| compound | space group | case | lab value | functional | remark | calculated band gap [eV] |
|---|---|---|---|---|---|---|
| TlLaS2 | R-3m | - | - | an optimally tuned hybrid with spin-orbit coupling | - | 2.90 |
| tetragonal BiScSnO₆ | P4₂nm | - | - | r2SCAN+rVV10 | - | 1.33 |
| Ra2AuI3 | P21/m | - | - | DFT-HSE06 | - | 1.95 |
| cubic ordered Na₀.₁₂₅Li₁.₈₇₅O | F-43m | - | - | evGW0 | - | 8.48 |
| Li7Ag32AuF40 | P4 | - | - | DFT-HSE06 | - | 0.00 |
| trigonal Hf₇SnB₁₂Sb | P3m1 | - | - | DFT-PBEsol | - | 0.00 |
| orthorhombic Ag₂Al₄AsPS₄ | Pmc2₁ | - | - | DFT-HSE06 | - | 2.60 |
| B3AsP2 | Cc | - | - | HSE06+D3 | - | 1.85 |
| triclinic W₇S₃₀ | P1 | - | - | DD-r2SCANH with spin-orbit coupling | - | 2.47 |
| tetragonal TlSmMo₂O₈ | P4/nnc | - | - | DFT-HSE06 | 4f levels left out | 4.56 |
| tetragonal Ba₆Bi₄O | P4/mnc | - | - | DFT-HSE06 | - | 0.27 |
| tetragonal NaPdVO₄ | P4₁22 | - | - | DFT-r2SCAN | - | 0.84 |
| MgTa2O4 | Pnnm | - | - | G0W0 with spin-orbit coupling | - | 2.43 |
| NbMo2Au2 | I4/mmm | - | - | vdW-DF-cx | - | 0.00 |
| orthorhombic ordered In₀.₅Ga₀.₅Sb₀.₅As₀.₅ | Pca2₁ | - | - | DFT-HSE06 | - | 0.52 |
| trigonal PdAuTl₃ | P3m1 | - | - | r2SCAN+rVV10 | - | 0.00 |
| wurtzite-stannite Cu₂CdSiS₄ | - | - | band gap = 2.45 eV (wurtz-stannite, 300 K, indirect) | r2SCAN+rVV10 | - | 1.46 |
| orthorhombic K₂CdH₄ | Pnma | - | - | DFT-HSE06 | - | 4.90 |
| orthorhombic HgBe₂Te₃ | Imm2 | - | - | HSE06 with spin-orbit coupling | - | 1.68 |
| rhombohedral Pb₁₃TcS₁₄ | R-3 | - | - | DFT-HSE06 | - | 0.00 |
| cubic Ta₆W₂₀Cu | Im-3m | spin-unpolarized | - | DFT-r2SCAN | - | 0.00 |
| Tl2WO4 | Fddd | - | - | DFT-HSE06 | - | 3.51 |
| monoclinic Y₆NiCuGe₄ | P2/c | - | - | DFT-r2SCAN | - | 0.00 |
| orthorhombic silver molybdate | Fddd | - | Ag2MoO4 (Fd-3m): optical gap = 3.38 eV (the highest of five samples, the lowest being 3.30 eV, at an unstated temperature, by diffuse reflectance, on a powder) | DFT-HSE06 | - | 2.85 |
| triclinic ordered AgSn₀.₂₅Ge₀.₇₅PH₃I₃ | P1 | - | - | DFT-HSE06 | - | 2.17 |
| orthorhombic Bi₃SbS₆ | Pmc2₁ | - | - | DFT-HSE06 | - | 1.88 |
| Li2Cd2S3 | R-3m | - | - | HSE06+D3 | - | 2.89 |
| Ba11Hf5S23 | P-1 | - | - | r2SCAN+rVV10 | - | 1.06 |
| rhombohedral SrPtO₃ | R-3 | - | - | DFT-HSE06 | - | 3.07 |
| Cs3InO3 | P21/c | - | - | DFT-HSE06 | - | 3.61 |
| rhombohedral Sc₆WO₁₂ | R-3 | - | - | DFT-r2SCAN | - | 3.63 |
| rhombohedral Hf₈B₄O₃ | R-3m | - | - | DFT-r2SCAN | - | 0.00 |